Simulation summary

Formula & Symmetry & System & Functional & Remark & Result & experimental value \\
\hline
beta-trisilicon tetranitride(0001) surface & - & 4.4 Å film & GGA-PBEsol & - & conduction band minimum below the vacuum level 4.59 eV & Si3N4 (amorphous): electron affinity = 2.1 eV \\
WSeTe & P6_3mc & Sn substituting for W, under -1.5% of biaxial strain in the (0001) plane, 1 in 8 & PBE+D3(BJ) & - & unit-cell edge length a 3.336 Å; c lattice constant 13.55 Å; average bond length at the dopant site (6 nearest neighbors) 2.813 Å; relative variation of the volume per atom 1.737 % & - \\
hexagonal close-packed elemental rhodium(0001) surface & - & 4.4 Å film & PET-MAD-S 1.6 (machine-learned potential) & - & surface energy σ 2.40 J/m^2 & - \\
CoFe & - & thin film exposing the (110) face, about 10 Å thick, with Al for the outermost Fe & GGA-PBE & - & mean density of states in a window of roughly ±0.2 eV centred on EF 0.570 states/eV per atom; spin polarization near the Fermi level -28.51 %; largest local spin magnetic moment μ_spin 2.733 Bohr magnetons & - \\
CuSc(0 1 0) surface & Cmcm & 4.9 Å film & GGA-PBEsol & - & mean density of states in a window of roughly ±0.2 eV centred on EF 1.141 states/eV per atom & - \\
HgZnSnSe2S2 & C2 & - & PET-OMAD-S (machine-learned potential) & - & Voigt–Reuss–Hill shear modulus 17.45 GPa; Hill Young's modulus EH 43.97 GPa; highest zone-center phonon frequency of the computed cell 327.7 cm^-1; ΔE_mix vs. I-4 HgZnSnS4 and I-4 HgZnSnSe4 1.233 meV atom⁻¹; Hill-averaged Poisson ratio 0.260; aggregate compressional wave velocity VP 3.071 km s⁻¹ & - \\
MoN2 & P63/mmc & Nb substituting for Mo, 1 in 8 & GGA-PBEsol & - & calculated largest eigenvalue gap in the neighborhood of the Fermi level 0.829 eV; calculated energy gap between occupied and unoccupied states 0.000 eV & - \\
Ta4NbC5 & C2/m & - & GGA-PBE & - & shortest interatomic distance d_min 2.216 Å & - \\
SnSi5 & P3m1 & - & GFN1-xTB (tight binding) & - & average volume per atom 23.4 Å³/atom & - \\
indium oxide bromide & Pmmn & 2D form, 2 layers & DFT-LDA & - & me* 0.28 m₀ & - \\
SnGe(0 0 1) surface & Pmma & 18.5 Å film, hydrogen-capped & PET-OMat-S (machine-learned potential) & - & γ (relative to bulk and molecular H2) 0.682 J/m^2 & - \\
iron orthotantalate(0 0 1) surface & P2_1/c & 10.2 Å film & r²SCAN & not the ground state & surface energy σ 1.31 J/m^2 & - \\
In2Al3As5 & Imm2 & (100) surface, 8.3 Å film & DFT-LDA & - & IP 5.30 eV & - \\
spinel tritin tetranitride & Fd-3m & Bi substituting for Sn (4-fold site), 1 in 12 & HSEsol & doubtful & net magnetic moment of the simulation cell (spin only) 0.001 Bohr magnetons; largest local spin magnetic moment μ_spin 0.000 Bohr magnetons & - \\
Ca3VCAs2 & P-6m2 & Ta substituting for vanadium, 1 in 4 & GGA-PBEsol & - & mean density of states in a window of roughly ±0.4 eV centred on EF 0.663 states/eV per atom; spin polarization near the Fermi level 13.26 %; net magnetic moment of the simulation cell (spin only) 6.93 Bohr magnetons; largest local spin magnetic moment μ_spin 1.734 Bohr magnetons & - \\
HfZrN2(0 0 1) surface & I4_1/amd & 4.6 Å film & GGA-PBE & - & average nearest-neighbour interatomic distance 2.219 Å; film thickness measured between the outermost atomic centers 2.381 Å; shortest interatomic distance d_min 2.180 Å & - \\
RbLuS2 & R-3m & neutral interstitial Rb, 28-atom cell, from the pure elements & PBE+D4 & - & formation enthalpy 3.51 eV & - \\
chalcopyrite CuGaS2 & I-42d & Hg substituting for Ga, 25% Hg & DFT-LDA & - & calculated largest eigenvalue gap in the neighborhood of the Fermi level 0.801 eV; calculated energy gap between occupied and unoccupied states 0.000 eV & undoped CuGaS2 (I-42d): band gap = 2.5 eV (10 K, free-exciton photoluminescence) \\
Sr3P4(0 1 0) surface & Fdd2 & 12.9 Å film & r²SCAN & - & calculated minimum direct energy gap 1.132 eV & - \\
B20-type rhodium monogermanide(0 0 1) surface & - & 7.3 Å film & r²SCAN & doubtful: it includes the strain energy of another functional's geometry & surface energy σ 1.17 J/m^2 & - \\
K2As2SnS6 & P-3 & Mg substituting for As, 1 in 6 & r²SCAN+rVV10 & doubtful: it includes the strain energy of another functional's geometry & energy of substitution -0.05 eV & - \\
boron nitride & Fmm2 & 2D form, 2 layers & LAK & doubtful: it includes the strain energy of another functional's geometry & cleavage energy 0.14 J/m^2 & - \\
α-caesium chloride(1 1 0) surface & - & 11.5 Å film & TPSS & doubtful: it includes the strain energy of another functional's geometry & surface energy σ 0.11 J/m^2 & - \\
HfTiSi4 & F222 & neutral vacant Si site (10-fold site), 36-atom cell, from the pure elements & r²SCAN & - & formation enthalpy 2.29 eV & - \\